B82 Ni$_2$In; HSE06; formation energy from the elements -0.04 eV per atom
AgGa$_2$S$_3$Cl (Cm); r2SCAN; formation energy from the elements -0.81 eV per atom
Hg$_4$SnS$_3$Te$_2$ (R3m); optB88-vdW (remark: doubtful: it includes the strain energy of another functional's geometry); formation energy from the elements -0.30 eV per atom
Hf3Ta2C3N2 (I4/mmm); r2SCAN; formation energy from the elements -1.29 eV per atom
cobalt aluminum germanide CoAlGe (Pnma); PBEsol; formation energy from the elements -0.37 eV per atom
zirconium molybdenum germanide ZrMoGe$_4$ (F222); SevenNet-l3i5 (machine-learned potential); formation energy from the elements -0.30 eV per atom
zinc-blende ZnS (F$\bar{4}$3m); rVV10; formation energy from the elements -0.92 eV per atom; vs expt.: formation enthalpy -206.1 kJ/mol, or -1.068 eV/atom
CdMg$_2$S$_2$Se (R3m); r²SCAN-L; formation energy from the elements -1.27 eV per atom
La2AsSb (Fd-3m); PBEsol; formation energy from the elements -1.38 eV per atom
AgCd2AlS4 (Aem2); r2SCAN; formation energy from the elements -0.82 eV per atom
A15 Ta$_3$Sb; LDA (remark: doubtful: it includes the strain energy of another functional's geometry); formation energy from the elements -0.08 eV per atom
HgAsP (R3m); r2SCAN; formation energy from the elements 0.04 eV per atom